Calculated properties

Formula & Symmetry & Case & experimental value & Theory & Calculated smallest direct gap [eV] \\
\hline
tetragonal rutile SnO2 & - & -2% (001) biaxial strain & unstrained SnO2 (rutile, P42/mnm): band gap 3.59 eV (direct forbidden) & DFT-r2SCAN & 1.935 \\
3C-SiC & F-43m & at 4 GPa & SiC (3C, F-43m) at ambient pressure: smallest direct gap 6.0 eV (298 K) & HSE06@PBE & 5.788 \\
zinc-blende AlP & - & pressure: 6 GPa & AlP (zincblende, F-43m) at ambient pressure: smallest direct gap 3.62 eV (300 K, excitonic gap, photoluminescence) & DFT-PBEsol & 3.590 \\
c-BP & - & under uniaxial strain of +2.4% in the [001] direction & BP (F-43m): smallest direct gap 4.25 eV (film, photo- and electroreflectance) & PBE0@PBE & 4.808 \\
GaAs & - & +3% strain along [001], no Poisson relaxation & unstrained GaAs (zincblende, F-43m): band gap 1.42 eV (300 K, spectroscopic ellipsometry) & PBE0 & 1.605 \\
Pb2CdS2Se & P-3m1, trigonal & - & - & PBE0 & 1.899 \\
vacancy-ordered double perovskite Rb2PtCl6 & Fm-3m & - & - & SCAN & 2.257 \\
Ba2NCl & R-3m & - & - & DFT-HSE06 & 1.888 \\
ordered Ga0.75Al0.25P & P3m1, trigonal & - & - & DFT-HSE06 & 2.382 \\
zinc-blende BeS & F-43m, cubic & pressure: 6 GPa & - & PBE+D4 & 5.627 \\
K4CdP2 & R-3m & - & - & PBE0@PBE & 2.215 \\
zinc-blende AlAs & F-43m & +1% uniaxial strain along [001] & unstrained AlAs (cubic, F-43m): smallest direct gap 2.95 eV & DFT-PBEsol & 1.820 \\
BN & F-43m, cubic & - & BN (hexagonal (layered), P63/mmc): smallest direct gap 6.42 eV (film, 300 K, photocurrent excitation spectroscopy) & HSE03 & 10.34 \\
C & Fd-3m & +1.6% biaxial strain in the (001) plane, other dimensions held & unstrained C (diamond, Fd-3m): smallest direct gap 7.0 eV (approximate, optical spectrum threshold) & PBE0@PBE & 7.238 \\
beta-cristobalite SiO2 & I-42d, tetragonal & +3% biaxial strain parallel to (001), zero out-of-plane strain & unstrained SiO2 (P42/mnm): optical gap 8.75 eV (single crystal, 290 K, optical absorption threshold) & HSE06@PBE & 7.487 \\
CsBr2F & P4/mmm, tetragonal & +1% (001) biaxial strain & - & DFT-r2SCAN & 2.229 \\
CuAu-ordered Ga0.5Al0.5N & P-4m2, tetragonal & -0.5% (001) biaxial strain & - & PBE+D3 & 2.795 \\
Cu2O & Pn-3m, cubic & pressure: 16 GPa & Cu2O (Pn-3m) at ambient pressure: band gap 2.17 eV & PW91 & 0.840 \\
Na2Te & Fm-3m & - & - & DFT-r2SCAN & 2.654 \\
ordered Ga0.5Al0.5Sb & P-4m2, tetragonal & - & - & HSE06@PBE & 1.141 \\
SrGaGeH & P3m1, trigonal & +0.5% (0001) biaxial strain & - & WC & 0.292 \\
Ruddlesden-Popper Ba2SnO4 & I4/mmm, tetragonal & - & - & mBJ & 4.540 \\
ScInAlN3 & P3m1, trigonal & - & - & HSE03 & 3.324 \\
orthorhombic SiS2 & - & -1.2% (100) biaxial strain & - & GW (G₀W₀@PBE) & 4.723 \\